Calculated properties

ordered Al0.25Sc0.25In0.5N [Cmmm, no. 65] by LDA → volume 11.0 Å³/atom
Mo2VTiN2 [Imm2, no. 44] by r2SCAN → lattice constant a 4.200 Å, lattice constant b 4.204 Å, lattice constant c 7.772 Å, density 7.712 g/cm³, mean distance to the nearest neighbour 2.066 Å
NaCs3Se [Pm-3m, no. 221] by mBJ → hole mass (harmonic mean over directions) 1.307 m_e
ordered Hg0.75Zn0.25Te [R3m, no. 160] by PBEsol → volume 32.8 Å³/atom
Ir5Ru [Cmmm, no. 65], +2% equibiaxial strain in (001) by r2SCAN → lattice constant a 3.909 Å, lattice constant b 11.73 Å, lattice constant c 3.774 Å, density 20.38 g/cm³, mean distance to the nearest neighbour 2.704 Å, shortest distance from Ru to its first shell of neighbours 2.712 Å
AlSr [R-3m, no. 166] by PBEsol → density of states within about 0.2 eV of the Fermi level 0.638 states/eV per atom, mean Fermi velocity 3.206 10⁵ m/s, Drude plasma energy (mean over directions) 2.190 eV, Drude plasma energy (in the basal plane) 2.318 eV, resistivity times mean free path, ρλ (mean over directions) 42.30 10⁻¹⁶ Ω m², resistivity times mean free path, ρλ (in the basal plane) 37.67 10⁻¹⁶ Ω m²
ScZr2MgN [P4/mmm], +2.4% biaxial strain in the (001) plane, other dimensions held by HISS → density of states within about 0.2 eV of the Fermi level 0.390 states/eV per atom, energy relative to the unstrained cell 21.03 meV/atom, mean in-plane stress, positive in tension 7.244 GPa
Tl2SeBr6 [I4/m] by TASK → mean electron effective mass 0.67 m_e
ordered Sc2Hf0.5Ti0.5Ir3 [C2/m, no. 12], -0.5% equibiaxial strain in (100) by PET-OMat-S (machine-learned potential) → lowest optical phonon at the zone centre (negative if imaginary) 64.77 cm⁻¹
1T-TaS2 [P-3m1], +2.4% uniaxial strain along [11-20] by rVV10 (remark: without LO-TO splitting) → highest zone-center phonon frequency 356 cm-1; vs measured: unstrained TaS2 (2H, P63/mmc): highest zone-centre phonon = 400 cm⁻¹ (Raman spectroscopy)
Au2S [P2_1/m, no. 11] by PBEsol → density 11.46 g/cm³, mean distance to the nearest neighbour 2.355 Å, lattice constant a 4.348 Å, lattice constant b 7.306 Å, lattice constant c 4.366 Å, β of the conventional cell 117.1 °; vs measured: Au2S (cubic, Pn-3m): density = 11 g/cm³ (298 K)
Ta2P3 [P-6m2, no. 187], lattice fixed to that of Mo2P3 by HISS+SOC → density of states within about 0.2 eV of the Fermi level 0.419 states/eV per atom
TiSr2O4 [Pbam, no. 55] by PET-MAD-S 1.6+D3(BJ) (machine-learned potential) → volume 13.6 Å³/atom; vs measured: TiSr2O4 (I4/mmm): volume = 13.58 Å³/atom (diffraction)
CuNiGe4 [R-3m] by HSE06 → lowest optical phonon at the zone centre (negative if imaginary) 58.97 cm⁻¹
Ba10CaLa [I4/mmm] by PBEsol (remark: without LO-TO splitting) → highest zone-center phonon frequency 113 cm-1
AgPd2Sr2 [Immm, no. 71] by PBEsol → theoretical band gap 0.00 eV
CSi3 [Pmmn, no. 59] by MS-B86bl → formation energy 0.15 eV/atom
TiCu2Ag2S4 [I-42m, no. 121] by PBEsol → bulk modulus 73 GPa
SnGeSi4 [I-4m2, no. 119], +3.6% [110]/[001] shear strain by PET-OMAD-S (machine-learned potential) → energy relative to the unstrained cell 4.231 meV/atom, shear stress 1.673 GPa
ordered Sn0.25Ge0.75S [Pm, no. 6] by evGW0@PBEsol → theoretical band gap 1.42 eV; vs measured: Sn0.25Ge0.75S (Pnma): band gap = 1.4 eV (nanostructure, diffuse reflectance)
CaZn3Se4 [P-43m] by HSE06 → theoretical smallest direct gap 2.382 eV
Cs2KInCl4 [P2/m] by HSE06 → theoretical band gap 4.05 eV
BSeCl [Amm2, no. 38], under uniaxial strain of +2% in the [010] direction by HSE06+D3 (remark: without LO-TO splitting) → highest zone-center phonon frequency 1015 cm-1
NdInO [P4/nmm] by PBEsol+SOC → density of states within about 0.4 eV of the Fermi level 2.081 states/eV per atom, largest spin moment on one atom 2.919 μB, largest orbital moment on one atom, in size 2.137 μB